First-principles data

With DFT (PBEsol), we obtain for orthorhombic BaIrAs$_2$ (Cmcm) a density of 8.99 g/cm³, a formation energy ΔE$_{cp}$ relative to the most competing phases of 8 meV atom⁻¹ and a N(E$_F$) of 0.46 per eV per atom. With HSE06 hybrid DFT, we obtain for KYMnO4 (Pbcm) a calculated direct gap E$_g$^dir of 1.64 eV. With r2SCAN meta-GGA, we obtain for UCo4B4 (P42/nmc) an atomic volume of 10 Å³/atom. In the lab, it shows a volume of 10.16 Å³/atom (diffraction). Calculations on orthorhombic KSi$_2$As$_2$ (Immm) with r2SCAN+rVV10 yield an E$_{form}$ of -0.4 eV per atom. Calculations on monoclinic Ca$_2$ErTaO$_6$ (P2$_1$/c) with r2SCAN meta-GGA yield a density of 6.75 g/cm³ and a formation energy ΔE$_{cp}$ relative to the most competing phases of -5 meV atom⁻¹. With HSE06 hybrid DFT, we obtain for Cs2Y10Ta2O21 (P21/m) a calculated electronic band gap of 4.4 eV. With r2SCAN meta-GGA, we obtain for a cubic NaBiS$_2$(100) slab (Fd$\bar{3}$m) a γ$_{surf}$ of 0.3 J m-2. Calculations on tetragonal Mg$_3$In$_2$SnTe$_8$ (P$\bar{4}$) with r2SCAN+rVV10 yield an E$_{form}$ of -0.6 eV per atom. Calculations on an orthorhombic BiCu$_2$SbS$_4$(103) slab (Pmn2$_1$) with r2SCAN+rVV10 yield a γ$_{surf}$ of 0.5 J m-2. With HSE06 hybrid DFT, we obtain for orthorhombic CaInGaO$_4$ (Pnma) an atomic volume of 13 Å³/atom. With r2SCAN meta-GGA, we obtain for triclinic Ti$_{15}$TeO$_{32}$ (P1) a shear modulus of elasticity of 93 GPa and an E-modulus of 239 GPa. With r2SCAN meta-GGA, we obtain for rhombohedral LaNi$_4$ (R$\bar{3}$m) a surface energy γ of the lowest-energy face in its most stable termination of 0.51 J m-2 and a work function of the most stable termination of the lowest-energy surface of 2.18 eV. With r2SCAN meta-GGA, we obtain for VNiRh (Imm2) a density of 9.46 g/cm³, a formation energy ΔE$_{cp}$ relative to the most competing phases of 56 meV atom⁻¹, an atomization energy per atom of 5.21 eV per atom and a N(E$_F$) of 0.78 per eV per atom. With DD-RSH-CAM with spin-orbit coupling, we obtain for tetragonal ZnBeS$_2$ (P4$_1$2$_1$2) a calculated DD-RSH-CAM minimum direct gap minus fundamental gap of 0.00 eV. Calculations on NaRhSn (Pnma) with r2SCAN meta-GGA yield an E$_{form}$ of -0.4 eV per atom. With r2SCAN meta-GGA, we obtain for Ge3Se4 (C2/m) a calculated electronic band gap of 0.0 eV. Calculations on tetragonal TiNb$_3$Al$_8$ (I4/mmm) with r2SCAN meta-GGA yield a density of 4.71 g/cm³, a formation energy ΔE$_{cp}$ relative to the most competing phases of 6 meV atom⁻¹, an atomization energy per atom of 4.85 eV per atom and a N(E$_F$) of 0.22 per eV per atom. Calculations on rhombohedral Mg$_3$N$_6$Te$_2$ (R$\bar{3}$) with r2SCAN+rVV10 yield a density of 5.37 g/cm³, a formation energy ΔE$_{cp}$ relative to the most competing phases of 494 meV atom⁻¹ and an atomization energy per atom of 3.62 eV per atom. Calculations on tetragonal V$_8$GeSi$_9$As$_6$ (P4mm) with r2SCAN meta-GGA yield an atomic volume of 14 Å³/atom. Calculations on rhombohedral MgInSi$_2$Te$_6$ (R3) with r2SCAN+rVV10 yield a shear modulus of elasticity of 10 GPa and an E-modulus of 27 GPa. Calculations on a tetragonal RuPt(104) slab (P4/mmm) with r2SCAN meta-GGA yield a γ$_{surf}$ of 2.2 J m-2. With r2SCAN meta-GGA, we obtain for tetragonal TaPt$_7$ (P4/mmm) a calculated electronic band gap of 0.0 eV. Calculations on monoclinic Na$_3$LuY$_2$(P$_2$S$_6$)$_3$ (P2$_1$) with r2SCAN+rVV10 yield a magnetization M of 0.0 μB/atom. With HSE06 hybrid DFT, we obtain for Li2HgSnTe4 (I-42m) a calculated direct gap E$_g$^dir of 1.27 eV. Calculations on tetragonal Sr$_{15}$Mg$_{16}$Si$_{16}$ (I4mm) with r2SCAN meta-GGA yield a shear modulus of elasticity of 31 GPa and an E-modulus of 75 GPa. With HSE06, as a correction to r2SCAN+rVV10, we obtain for a tetragonal HgZn$_{15}$Ga$_2$Al$_2$S$_{16}$Cl$_{12}$(001) slab (P$\bar{4}$) a HSE06 ionization potential of the most stable surface of 6.65 eV and an EA (HSE06) of 3.93 eV. Calculations on the (01-13) surface of Sc2TiC2 (P-3m1) with r2SCAN meta-GGA yield a γ$_{surf}$ of 1.4 J m-2. Calculations on tetragonal Ir$_3$Si (I4/mcm) with DFT (PBEsol) yield an atomic volume of 14 Å³/atom. With G0W0 from r2SCAN, we obtain for PbP2O7 (P-1) a calculated G0W0 band gap of 5.04 eV. Calculations on orthorhombic NaNb$_8$In (Pmma) with r2SCAN+rVV10 yield an elongation of the equilibrium crystal shape of 1.09, a flatness of the minimum-surface-energy crystal shape of 4.87, a percentage area of the main crystallographic form in the equilibrium habit of 72 %, a mean surface energy of the equilibrium morphology of 0.80 J m-2, a formation energy ΔE$_f$ for a 5 nm crystallite of 0.236 eV per atom and a sphericity (Wulff construction) of 0.61. With HSE06 hybrid DFT, we obtain for monoclinic Mg(BF$_4$)F (C2/c) a calculated electronic band gap of 10.0 eV. Calculations on monoclinic RaSr$_2$(O$_2$)$_3$ (C2/c) with HSE06 hybrid DFT yield a calculated direct gap E$_g$^dir of 4.59 eV and a calculated fundamental gap including spin–orbit effects of 4.61 eV.